Calculated properties

| compound | symmetry | system | functional | remark | result | experiment |
|---|---|---|---|---|---|---|
| TaTi3Si4 | Pmmm | biaxial ε_∥ = -2.4%, (100) plane | LDA | - | lattice parameter along the a axis 3.621 Å; lattice parameter b 4.174 Å; c 7.347 Å; volumetric mass density 6.534 g cm⁻³; average nearest-neighbor distance ⟨d_NN⟩ 2.569 Å; minimum first-shell distance around Ta 2.609 Å | - |
| CsCl-type LiAg | Pm-3m | - | PBEsol | - | volumetric mass density 6.334 g cm⁻³; average nearest-neighbor distance ⟨d_NN⟩ 2.694 Å; lattice parameter along the a axis 3.111 Å; mean distance d_avg of the 8 nearest atoms from the Li site 2.694 Å | density 5.99 g/cm³ (CsCl type), a = 3.168 Å (X-ray diffraction) |
| GeSi6C7 | R3m | - | GFN1-xTB (tight binding) | - | V/N 11.4 Å³/atom | - |
| MgCdHF3 | Cmcm | +1.5% biaxial strain parallel to (001), zero out-of-plane strain | PBEsol | doubtful | direction-averaged hole mass m_h (harmonic mean) 2.517 m₀ | - |
| SnZnO2 | Cmc21 | - | rev-vdW-DF2 | - | volumetric mass density 6.513 g cm⁻³; average nearest-neighbor distance ⟨d_NN⟩ 2.040 Å; lattice parameter along the a axis 4.424 Å; lattice parameter b 5.018 Å; c 9.926 Å; mean distance d_avg of the 2 nearest atoms from the Zn site 2.036 Å | - |
| ilmenite-type zinc tin trioxide | - | - | PBEsol | - | electron effective mass 0.19 m₀ | - |
| Al2SbBi | P4mm | - | PBE+D3(BJ) | - | DOS within ~0.2 eV of E_F 0.194 states/eV per atom; Fermi velocity averaged over the Fermi surface 4.680 10⁵ m/s | - |
| ScInAl2N4 | I-4 | - | LDA | - | formation energy per atom -1.40 eV per atom | - |
| SnSiO4 | Pc | - | TPSS | doubtful | direction-averaged hole mass m_h (harmonic mean) 4.433 m₀ | - |
| L12 PtAu3 | Pm-3m | ε = +1% along [111], all other strain components zero | RPBE | doubtful: the k-mesh, or the interpolation on it, may be too coarse | DOS within ~0.2 eV of E_F 0.469 states/eV per atom; Fermi velocity averaged over the Fermi surface 6.720 10⁵ m/s | - |
| Ir2PtNiSi4 | Pm | - | PBE | - | V/N 14.2 Å³/atom | - |
| KSrCl3 | P4/mbm | - | PBE | - | elastic stiffness constant C33 58.58 GPa; elastic stiffness constant C44 7.58 GPa; ν_VRH 0.313 | - |
| SrSi6N8 | Imm2 | - | r2SCAN | - | calculated bandgap 3.71 eV | band gap 3.6 eV (powder, diffuse reflectance edge) |
| Na6S5O | P3 | - | r2SCAN | - | calculated bandgap 1.34 eV | - |
| Li2GeWSe6 | R3 | constrained to the Li2GeWS6 lattice | rev-vdW-DF2 | - | DOS within ~0.2 eV of E_F 0.272 states/eV per atom | - |
| titanium orthosilicate (TiSiO4) | C2 | - | PBEsol0 | - | calculated minimum direct band gap 6.231 eV | - |
| La5Pb3 | P6_3/mcm | - | revPBE | - | V/N 36.7 Å³/atom | - |
| GaBPSb | P3m1 | +1.6% biaxial strain parallel to (10-10), zero out-of-plane strain | HSE06@PBE | - | calculated bandgap 1.07 eV | - |
| rock-salt ScN | Fm-3m | +2.25% shear strain between [110] and [001] | PBEsol | without LO-TO splitting | maximum zone-center phonon frequency (no LO-TO splitting) 309 1/cm | ScN (Fm-3m): highest zone-centre phonon 340.7 cm⁻¹ (film, spectroscopic ellipsometry) |
| Ru3PtVSi5 | P4mm | - | PBE | - | calculated bandgap 0.00 eV | - |
| Ba2CaTeO6 | Fm-3m | - | PBEsol | - | formation energy per atom -2.50 eV per atom | - |
| CdZnSe2 | P63mc | +3% biaxial strain in the (0001) plane, other dimensions held | HSE06@PBE | - | calculated minimum direct band gap 1.498 eV | unstrained CdZnSe2 (alloy, F-43m): band gap 2.1 eV (experimental value quoted from Adachi's 2009 compilation) |
| Ag3In3SnSb | Pm | biaxial ε_∥ = +2.4%, (010) plane | r2SCAN | - | V/N 24.2 Å³/atom | - |
| wurtzite BAs | P63mc | - | GW (G₀W₀@PBE) | - | calculated minimum direct band gap 2.960 eV | BAs (F-43m): smallest direct gap 4.12 eV (298 K, ellipsometry) |